Calculated properties

We ran r2SCAN meta-GGA on orthorhombic-I ZrO2 (Pbca) and found that its E_f is -3.7 eV/atom. When ZrO2 (P21/c) is measured, the formation enthalpy is -1097 kJ/mol, or -3.791 eV/atom (298 K, NIST-JANAF thermochemical tables). When triclinic Be1 Bi7 Cu1 Pd15 (P1, No. 1) is calculated with r2SCAN meta-GGA, the E_f is -0.2 eV/atom.